DFT results

[PBEsol] NaBH4 (P42/nmc), (001) surface, 11.6 Å film: electron affinity χ = 0.96 eV
[PBE] NiSbTe₄ (P2/m, no. 10), Hᵢ (q = 0) defect, supercell of 24 atoms: max. displacement of host atoms = 0.658 Å
[PBE] AlAs₃GaIn₃N₂ (Cm, no. 8): calculated band gap = 0.00 eV
[PBEsol] CdO (F-43m): compression modulus = 105 GPa; vs experimental value: CdO (Fm-3m): bulk modulus = 150 GPa (powder, high-pressure X-ray diffraction)